[r2SCAN+rVV10] LiSiB6 (space group Cmce): heat of formation = -0.22 eV per atom
[r2SCAN+U] Na2CrF4 (space group P2_1/c): atomic volume = 12.6 Å^3/atom; vs expt.: volume 12.92 Å³/atom (diffraction)